Computed values

[r²SCAN+rVV10] Co1 Ga1 Li1 Ta1 (F-43m): average volume per atom = 12.5 A^3/atom
[r²SCAN+rVV10] Al1 Ni5 Te2 (I4/mmm): average volume per atom = 16.1 A^3/atom
[r²SCAN+U] Fe1 K2 O7 V2 (P-421m): average volume per atom = 16.9 A^3/atom
[r²SCAN] La1 Na1 Pb2 Se5 Sn1 (R3m): average volume per atom = 29.3 A^3/atom
[r²SCAN] GaO (gallium monoxide) (Aea2): average volume per atom = 14.5 A^3/atom
[r²SCAN+rVV10] LiAl6Si (R-3m): average volume per atom = 21.6 A^3/atom
[r²SCAN+rVV10] Nb5 Sn1 Te1 Ti1 (Fmmm): average volume per atom = 18.2 A^3/atom
[r²SCAN+rVV10] ordered Cs2Mg1.5Hg1.5Te4 (I222): average volume per atom = 37.4 A^3/atom
[r²SCAN+U] Cu1 Ni4 O5 (C2/m): average volume per atom = 9.2 A^3/atom
[r²SCAN+rVV10] As2 Ga3 Li1 Se2 (P-4m2): average volume per atom = 22.7 A^3/atom
[r²SCAN] HfTi3N5 (Cm): average volume per atom = 11.0 A^3/atom
[r²SCAN] Au3 H1 Pd1 (P3m1): average volume per atom = 14.5 A^3/atom
[r²SCAN] O9 Sc2 Ti3 (Cmcm): average volume per atom = 12.1 A^3/atom
[r²SCAN+rVV10] ScIn4S7 (C2/m): average volume per atom = 22.3 A^3/atom
[r²SCAN] O7 Sn1 Ti3 (P21/m): average volume per atom = 12.0 A^3/atom
[r²SCAN] Pb1 Rh3 Sn2 (P-62m): average volume per atom = 19.9 A^3/atom
[revTPSS] PaNbO5 (Pnma): average volume per atom = 14.3 A^3/atom
[r²SCAN] P5 Sc4 Zr1 (P63/mmc): average volume per atom = 18.7 A^3/atom
[r²SCAN] potarite (PdHg) (P4/mmm): average volume per atom = 17.5 A^3/atom [measured: volume 16.95 Å³/atom (diffraction)]
[r²SCAN] Ag6 Al4 Ge2 O12 Sr1 (Cm): average volume per atom = 12.7 A^3/atom
[r²SCAN] C12 Ta5 Ti10 (R3): average volume per atom = 11.3 A^3/atom
[r²SCAN] Ba1 Cu2 Zn9 (I41/amd): average volume per atom = 16.1 A^3/atom
[r²SCAN] Ni5 Pd1 Sb2 (I-4m2): average volume per atom = 13.3 A^3/atom
[r²SCAN+rVV10] Ag3 Au1 Ga2 In2 Te8 (P-4): average volume per atom = 31.6 A^3/atom
[r²SCAN] MgWO4 (magnesium tungstate) (P-1): average volume per atom = 16.7 A^3/atom [measured: MgWO4 (P2/c): volume 11.00 Å³/atom (diffraction)]
[r²SCAN] MgAl2Si4C6 (P-3m1): average volume per atom = 10.7 A^3/atom
[r²SCAN+U] Cu2 Nb4 O11 (Cc): average volume per atom = 12.3 A^3/atom
[r²SCAN+U+rVV10] RbKFe2Si2O8 (P21): average volume per atom = 14.9 A^3/atom
[r²SCAN] Ba1 Ir2 O6 (P-31m): average volume per atom = 15.1 A^3/atom
[r²SCAN] ordered Ba0.5Sr1.5ScGaO5 (Ama2): average volume per atom = 15.4 A^3/atom
[optB88-vdW] ordered Ga2SiAsTe0.5Se1.5 (P3m1): average volume per atom = 25.6 A^3/atom
[r²SCAN] MnNi4Al2Si (R-3m): average volume per atom = 11.6 A^3/atom